Calculated properties

crystal & space group & system & measured & method & remark & result \\
\hline
PdCu$_5$Al$_2$ & P4/mmm & - & - & r²SCAN & - & bulk modulus 159 GPa \\
Th$_3$Cd$_2$C & Cmmm & - & - & Eliashberg theory (on r²SCAN's linear response, with PBEsol's spin-orbit correction) & - & clean-limit coherence length (r2SCAN, with any SOC correction) 342 nm; product λ⟨ω²⟩ of EPC constant and mean square phonon frequency in r2SCAN, with any SOC correction 150 meV²; α²F-weighted log-average phonon energy from r2SCAN, including any correction for SOC 9.0 meV \\
CdGaSbS & R3m & - & - & r²SCAN & - & mass per unit volume 5.13 g/cm³; energy above the convex hull of competing phases 14 meV per atom; atomization energy per atom 2.85 eV per atom \\
ZrNbRh6 & Fm-3m & (110) surface & - & r²SCAN & - & work function Φ 4.25 eV \\
LiPF$_6$·3H$_2$O & P6$_3$mc & - & - & r²SCAN+rVV10 & - & bulk modulus 24 GPa \\
Heusler ScPd$_2$In & - & wavelength: 800, thickness: 10 & - & GGA-PBEsol & - & color coordinate b* -1; chroma C* 1; total solar absorptance of a smooth, flat surface 41 %; luminous transmittance in daylight (10 nm film) 47 %; bandwidth of hyperbolic dispersion 0.00 eV; reflectance contrast between polarisations at 800 nm 0 points \\
NaZn(SO$_4$)F & C2/c & - & - & r²SCAN+rVV10 & - & volume per atom 11.3 Å³ per atom \\
Li3LuO3 & R-3 & - & - & r²SCAN & - & formation energy -2.63 eV per atom \\
AgZn$_2$InS$_4$ & I$\bar{4}$2m & - & - & r²SCAN's bands fitted to HSE06's (with spin-orbit coupling) & - & HSE06 band gap of the underlying bands, including spin–orbit coupling 2.18 eV \\
tellurobismuthite (bismuth telluride) & - & - & volume = 33.95 Å³/atom (diffraction) & HSE & - & volume per atom 36.4 Å³ per atom \\
Co$_3$Ni$_{13}$ (010) surface & Amm2 & - & - & r²SCAN+rVV10 & - & surface formation energy 2.46 J/m^2 \\
Ho$_3$RuC$_4$ & Immm & - & - & r²SCAN & 4f moments left out & magnetization M 0.00 μ_B/atom \\
Sr$_8$Sc$_4$Ga$_4$O$_{19}$ & Cm & - & - & r²SCAN & - & bulk modulus 112 GPa \\
CuGe$_2$As$_3$ & Cc & - & - & GGA-PBEsol & - & bulk modulus 72 GPa \\
Hf$_3$Te & I$\bar{4}$ & - & - & r²SCAN & - & magnetization M 0.00 μ_B/atom \\
Ni & Fm-3m & - & bulk modulus = 186 GPa (300 K) & GGA-PBEsol & - & bulk modulus 231 GPa \\
Nb$_5$N$_4$ & I4/m & - & - & r²SCAN with the coupling to phonons & - & Sommerfeld constant from r2SCAN with any spin-orbit coupling correction included 26.20 mJ/(mol K²) \\
YBi3O6 & Ia-3 & (111) surface & - & r²SCAN & - & ionization potential (IP) 5.06 eV \\
Cd4Se3S & Pmn21 & - & - & r²SCAN+rVV10 & - & magnetization M 0.00 μ_B/atom \\
Ba$_2$CdAs$_2$ & Cmc2$_1$ & - & - & HSE & - & computed bandgap 1.02 eV \\
defect chalcopyrite zinc gallium telluride & I$\bar{4}$ & - & band gap = 1.35 eV (defect chalcopyrite, 298 K, structure uncertain) & r²SCANh & - & computed bandgap 2.00 eV \\
indium disilicate (In$_2$Si$_2$O$_7$) & C2/m & - & - & Boltzmann equation in r²SCAN & - & wave-like tunneling fraction of the lattice thermal conductivity at 300 K from the Boltzmann transport equation with r2SCAN 3.00 %; ratio of κ$_L$ in the most conductive direction to that in the least conductive at 300 K (Boltzmann transport, r²SCAN) 1.39; worst-direction phonon thermal conductivity k$_{ph}$ at 300 K (Boltzmann transport, r2SCAN) 7.82 W/(m·K); average frequency-normalised phonon linewidth at 300 K (Boltzmann transport, r2SCAN) 1.60 %; avg. lattice thermal conductivity (LTC) at 300 K with the r2SCAN meta-GGA 9.3 W/(m·K) \\
SnO(SO4) & Pnma & - & - & HSE & - & computed bandgap 4.44 eV \\
SrPb$_2$(BO$_3$)$_2$ & P$\bar{3}$ & - & - & Meep, on r²SCAN+rVV10 with the gap of HSE06 & - & flat-lens zone efficiency η under 365 nm illumination 52.4 % \\